{"compound": "trigonal Ni2AuSn2", "space_group": "#156", "method": "PET-OMat-S (machine-learned potential)", "Voigt–Reuss–Hill shear modulus [GPa]": 32.98, "Hill-averaged Young's modulus [GPa]": 90.34, "elastic stiffness coefficient c11 [GPa]": 160.3, "elastic stiffness coefficient c12 [GPa]": 106.8, "elastic stiffness coefficient c13 [GPa]": 76.31, "elastic stiffness coefficient c33 [GPa]": 199.4}
{"compound": "tetragonal Pt4Ni5", "space_group": "#139", "system": "biaxial ε_∥ = +0.8%, (001) plane", "method": "r²SCAN", "electronic density of states near the Fermi level (within about 0.2 eV) [states/eV per atom]": 1.191, "spin polarisation near the Fermi level [%]": -70.23, "maximum atom-resolved spin moment [μ_B]": 0.927}
{"compound": "rhombohedral In4BN4As", "space_group": "#160", "method": "rev-vdW-DF2", "computed band gap [eV]": 0.00}
{"compound": "cubic krypton", "space_group": "#225", "method": "r²SCAN+D3(BJ)", "average volume per atom [Å³/atom]": 44.7}
{"compound": "RbIBr2", "space_group": "R-3m", "system": "+2.4% uniaxial strain along [0001]", "method": "LDA", "direction-averaged hole mass m_h (harmonic mean) [m_0]": 1.593, "energy difference ΔE with respect to the unstrained lattice [meV per atom]": 0.749, "uniaxial stress σ (positive in tension) [GPa]": 0.201}
{"compound": "tetragonal Fe5CoRh2", "space_group": "#139", "system": "biaxial ε_∥ = -0.75%, (001) plane", "method": "PBEsol", "lattice strain perpendicular to the (001) planes [%]": 0.855}
{"compound": "Ba2SrInO", "space_group": "P4/mmm", "method": "PBEsol", "elastic stiffness coefficient c33 [GPa]": 64.55, "elastic stiffness coefficient c44 [GPa]": 26.43, "Poisson's ratio (Hill)": 0.258, "polycrystalline longitudinal elastic wave velocity v_l [km/s]": 3.521, "transverse acoustic velocity v_T in polycrystalline form [km/s]": 2.011, "elastic-constant Debye temperature T_D [K]": 213.4}
{"compound": "tetragonal Nd2FeCoO6", "space_group": "#123", "system": "P = 15 GPa", "method": "revTPSS", "computed band gap [eV]": 0.00}
{"compound": "rhombohedral Fe2Co2Ni", "space_group": "#160", "method": "EAM (force field)", "average volume per atom [Å³/atom]": 11.3}
{"compound": "tetragonal Fe2Co3Cu3", "space_group": "#115", "system": "-1% [110] uniaxial strain", "method": "EAM (force field)", "energy difference ΔE with respect to the unstrained lattice [meV per atom]": 0.502, "uniaxial stress σ (positive in tension) [GPa]": -1.407}
{"compound": "Li2AuBi", "space_group": "Cmcm", "method": "PBEsol", "density [g/cm³]": 8.581, "⟨d_NN⟩ [Å]": 2.802, "lattice parameter a [Å]": 8.263, "lattice parameter b [Å]": 7.153, "cell parameter along the c axis [Å]": 5.497, "Li-site bond length averaged over the 15 nearest neighbours [Å]": 3.275}
{"compound": "HfTiCr4", "space_group": "Pmma", "system": "-1.5% uniaxial strain along [100]", "method": "PBEsol", "average volume per atom [Å³/atom]": 13.6}
{"compound": "monoclinic La4IrO7", "space_group": "#12", "system": "-4.5% [010] uniaxial strain", "method": "BEEF-vdW", "electronic density of states near the Fermi level (within about 0.4 eV) [states/eV per atom]": 0.122}
{"compound": "NiTi", "space_group": "P-3", "method": "r²SCAN+rVV10", "electronic density of states near the Fermi level (within about 0.4 eV) [states/eV per atom]": 1.075}
{"compound": "monoclinic AlNi", "space_group": "#12", "experiment": "AlNi (Pm-3m): volume 11.96 Å³/atom (diffraction)", "method": "MEAM (force field)", "remark": "doubtful: it relaxed to a cell whose proportions differ from the given one's by over 8%", "average volume per atom [Å³/atom]": 13.0}
{"compound": "orthorhombic Hf2Nb3MoN6", "space_group": "#38", "system": "biaxial ε_∥ = -2%, (001) plane", "method": "PBEsol", "electronic density of states near the Fermi level (within about 0.4 eV) [states/eV per atom]": 0.361, "energy difference ΔE with respect to the unstrained lattice [meV per atom]": 17.81, "average in-plane stress (σ_xx + σ_yy)/2 (tensile > 0) [GPa]": -13.52}